revPBE gives intermetallic ScAuGa in P6₃mc, hexagonal a cell volume per atom of 19.1 Å3/atom.

GGA-PBEsol predicts that NbVCN in P3m1, trigonal has a cell volume per atom of 9.9 Å3/atom.

GGA-PBEsol predicts that rock-salt CaSe in Fm-3m (+1.2% biaxial strain in the (001) plane) has a cell volume per atom of 25.7 Å3/atom.

GGA-PBEsol predicts that orthorhombic iron diselenide (biaxially strained by +1.2% in the (100) plane) has a cell volume per atom of 16.2 Å3/atom. Measurements on unstrained FeSe2 (Pnnm) find a volume of 16.58 Å³/atom (diffraction).

GFN1-xTB (tight binding) predicts that zinc-blende aluminum monophosphide in F4̄3m, cubic (biaxially strained by -4.5% in the (001) plane) has a cell volume per atom of 20.5 Å3/atom.

CHGNet 0.3.0 (machine-learned potential) gives cubic caesium silver antimony chloride (biaxially strained by +3.6% in the (111) plane) a cell volume per atom of 32.6 Å3/atom. As measured, unstrained Cs2AgSbCl6 (Fm-3m) has a volume of 30.32 Å³/atom (213 K, diffraction).

r²SCAN predicts that tin silicide (SnSi₃) in P3m1, trigonal has a cell volume per atom of 23.4 Å3/atom.

GGA-PBEsol predicts that palladium monosulfide in P6₃/mmc, hexagonal has a cell volume per atom of 15.7 Å3/atom. In the lab, PdS (P42/m) shows a volume of 17.07 Å³/atom (diffraction).